rSCAN predicts that CaC2-I in #139 has an atomic volume of 15.9 Å³ per atom. Experiment gives CaC2 (P-1) a volume of 16.32 Å³/atom (diffraction).
Stillinger-Weber (force field) predicts that Cd3Zn2S3Se2 in Cm has an atomic volume of 23.8 Å³ per atom.
PBE+D3 gives In2Si2O7 in C2/m (-1.2% uniaxial strain along [100]) an atomic volume of 12.3 Å³ per atom. As measured, unstrained In2Si2O7 (C2/m) has a volume of 11.89 Å³/atom (300 K, diffraction).
PBE predicts that Mg5ZnSe6 in R3 has an atomic volume of 26.4 Å³ per atom.
PBE gives cassiterite (SnO2) an atomic volume of 12.6 Å³ per atom. Measurements on SnO2 (P42/mnm) find a volume of 11.91 Å³/atom (diffraction).
PBE gives Mg1 Pb2 S1 Se2 in #71 an atomic volume of 26.7 Å³ per atom.
PBEsol gives ordered MnTe0.75Se0.25 in #166 (under uniaxial strain of +0.75% in the [0001] direction) an atomic volume of 21.7 Å³ per atom.
GFN1-xTB (tight binding) gives ordered In0.5Ga0.25Al0.25P in #8 an atomic volume of 23.8 Å³ per atom.
EAM (force field) predicts that Co2 Fe1 Ni3 in #99 has an atomic volume of 11.1 Å³ per atom.
Stillinger-Weber (force field) predicts that Cd4 S5 Te1 Zn2 in #156 has an atomic volume of 24.5 Å³ per atom.
PET-OMat-S (machine-learned potential) predicts that orthorhombic PtSi (under uniaxial strain of +2% in the [001] direction) has an atomic volume of 15.4 Å³ per atom. Experimentally, unstrained PtSi (Pnma) has a volume of 14.79 Å³/atom (diffraction).
PBEsol predicts that Ag1 Al1 Cu1 in #156 (6 GPa) has an atomic volume of 13.9 Å³ per atom.